Computed values

| formula | symmetry | measured | method | result |
|---|---|---|---|---|
| AlAsO4 | I-4 | AlAsO4 (P3121): volume 13.63 Å³/atom (293 K, diffraction) | HSE06 hybrid DFT | volume per atom 16.8 Å³ per atom |
| RbAgZrTe3 | P2_1/m | - | r²SCAN+rVV10 | volume per atom 32.1 Å³ per atom |
| Ta2W6HgBi | P4/nmm | - | r²SCAN+rVV10 | mass per unit volume 16.64 g cm⁻³; crystal binding energy relative to isolated atoms 7.04 eV per atom; electronic density of states at the Fermi level N(E_F) 0.322 per eV per atom |
| BaZnCl4 | Pnna | - | r²SCAN+rVV10 | E_form -2.23 eV per atom |